CrRh4 in I4/m | SevenNet-0 (machine-learned potential) (remark: without LO-TO splitting) | maximum zone-center phonon frequency (no LO-TO splitting): 202 cm^-1
SrSnN in P4/nmm | PBEsol (remark: without LO-TO splitting) | maximum zone-center phonon frequency (no LO-TO splitting): 632 cm^-1
Cr₃Al in Fm3̄m | SevenNet-l3i5 (machine-learned potential) (remark: without LO-TO splitting) | maximum zone-center phonon frequency (no LO-TO splitting): 311 cm^-1
La₃CoSn in Pm3̄m | SevenNet-l3i5 (machine-learned potential) (remark: without LO-TO splitting) | maximum zone-center phonon frequency (no LO-TO splitting): 151 cm^-1
Rh₂PdAuNi₄Ge₄ in I4mm, biaxially strained by -0.8% in the (001) plane | PBEsol (remark: without LO-TO splitting) | maximum zone-center phonon frequency (no LO-TO splitting): 322 cm^-1
Sc2Pd2LiAu in Amm2 | PBEsol (remark: without LO-TO splitting) | maximum zone-center phonon frequency (no LO-TO splitting): 420 cm^-1
Ca2TiPbO6 in Fm-3m | r2SCAN (remark: without LO-TO splitting) | maximum zone-center phonon frequency (no LO-TO splitting): 853 cm^-1
NaGeCl₃ in R3c, +2.25% biaxial strain parallel to (0001), zero out-of-plane strain | GAM (remark: without LO-TO splitting) | maximum zone-center phonon frequency (no LO-TO splitting): 282 cm^-1
Ba₂CaRuSe₆ in I4/m | r2SCAN (remark: without LO-TO splitting) | maximum zone-center phonon frequency (no LO-TO splitting): 252 cm^-1
HfPdAgAl in F4̄3m, pressure: 5 GPa | PBEsol (remark: without LO-TO splitting) | maximum zone-center phonon frequency (no LO-TO splitting): 245 cm^-1
Cu₄Zr₂Se₃S₃ in Cm, biaxially strained by -3% in the (001) plane | PET-MAD-S 1.6 (machine-learned potential) (remark: without LO-TO splitting) | maximum zone-center phonon frequency (no LO-TO splitting): 359 cm^-1
RbKCdO2 in I4mm | PBEsol (remark: without LO-TO splitting) | maximum zone-center phonon frequency (no LO-TO splitting): 630 cm^-1
PbSnSSe in Pmm2 | PET-OMAD-S (machine-learned potential) (remark: without LO-TO splitting) | maximum zone-center phonon frequency (no LO-TO splitting): 144 cm^-1
ZnTlAlSe₃Te in P1, biaxially strained by -0.5% in the (001) plane | HSE06 (remark: without LO-TO splitting) | maximum zone-center phonon frequency (no LO-TO splitting): 356 cm^-1
LiTiRhGe in F-43m | PET-OMAD-S (machine-learned potential) (remark: without LO-TO splitting) | maximum zone-center phonon frequency (no LO-TO splitting): 428 cm^-1
SbSO in I4/mmm, +1% [110] uniaxial strain | AM05 (remark: without LO-TO splitting) | maximum zone-center phonon frequency (no LO-TO splitting): 504 cm^-1
fluorite-type iron disilicide, biaxially strained by -1% in the (111) plane | MACE-MPA-0 (machine-learned potential) (remark: without LO-TO splitting) | maximum zone-center phonon frequency (no LO-TO splitting): 282 cm^-1
hexagonal perovskite barium nickel trioxide, -2% [0001] uniaxial strain | r2SCAN (remark: without LO-TO splitting) | maximum zone-center phonon frequency (no LO-TO splitting): 667 cm^-1
pyrite-type SiO2 in Pa-3 | BKS (force field) (remark: without LO-TO splitting) | maximum zone-center phonon frequency (no LO-TO splitting): 1106 cm^-1; vs measured: SiO2 (rutile (stishovite), P42/mnm): highest zone-centre phonon = 967 cm⁻¹ (Raman scattering)
In₄NP₃ in R3m, biaxially strained by +1% in the (0001) plane | PBEsol (remark: without LO-TO splitting) | maximum zone-center phonon frequency (no LO-TO splitting): 490 cm^-1
Al₃P₂As in P3m1 | PBEsol (remark: without LO-TO splitting) | maximum zone-center phonon frequency (no LO-TO splitting): 434 cm^-1
NiCo2Si2 in P3m1 | PBEsol (remark: without LO-TO splitting) | maximum zone-center phonon frequency (no LO-TO splitting): 470 cm^-1
LaCu₂HgSi in I4mm | r2SCAN (remark: without LO-TO splitting) | maximum zone-center phonon frequency (no LO-TO splitting): 311 cm^-1
AuGa in Pnma | PBEsol (remark: without LO-TO splitting) | maximum zone-center phonon frequency (no LO-TO splitting): 203 cm^-1